Simulation summary

SmBiW2O9 (Pnma) was studied in BEEF-vdW, where its energy of formation equals -2.3 eV/atom.

Within r2SCAN, LaCu2 (P6/mmm) is found to have an energy of formation of -0.2 eV/atom.

AsSb (R3m) was studied in r2SCAN0, where its energy of formation equals 0.0 eV/atom.

Within HSEsol, perovskite O3PrSc is found to have an energy of formation of -3.7 eV/atom.

O6RbTe2Y (Pnma) was studied in vdW-DF-cx, where its energy of formation equals -2.0 eV/atom.

Within HSEsol, zincblende InSb is found to have an energy of formation of -0.2 eV/atom. Measurements on it find a formation enthalpy of -30.5 kJ/mol (zincblende, 300 K).

inverse Heusler Fe2CoSi (F-43m) was studied in rVV10, where its energy of formation equals -0.3 eV/atom.

Within vdW-DF3-opt2, Ru2MnGe (Fm-3m) is found to have an energy of formation of -0.2 eV/atom.

Within vdW-DF-cx, Na2OSb2Ti2 (I4/mmm) is found to have an energy of formation of -1.1 eV/atom.

Within MACE-MPA-0 (a learned potential that was trained on PBE), at its own relaxed structure and not DFT's, c-In2O3 is found to have an energy of formation of -1.5 eV/atom. In the lab, it shows a formation enthalpy of -1.919 eV/atom (298 K).

rhombohedral Br3CsGe was studied in r2SCAN0, where its energy of formation equals -1.3 eV/atom.

NiAs-type PtSn (P63/mmc) was studied in BEEF-vdW, where its energy of formation equals -0.5 eV/atom. When it is measured, the formation enthalpy is -117.2 kJ/mol, or -0.6071 eV/atom (298 K, direct calorimetry).